EuMg2 (P63/mmc): calculated and measured properties

Volume
- calculated, DFT-PBE: 29.06 Å³/atom
- calculated, DFT-r2SCAN: 29.18 Å³/atom
- calculated, DFT-PBEsol: 27.91 Å³/atom
- calculated, PET-OMat-S (machine-learned potential): 28.73 Å³/atom
- measured: 30.40 Å³/atom (diffraction)
- measured: 30.59 Å³/atom (diffraction)

Lattice constant a
- calculated, DFT-PBEsol: 6.22 Å
- measured: 6.379 Å (MgZn2 type)

Lattice constant c
- calculated, DFT-PBEsol: 9.996 Å
- measured: 10.35 Å (diffraction)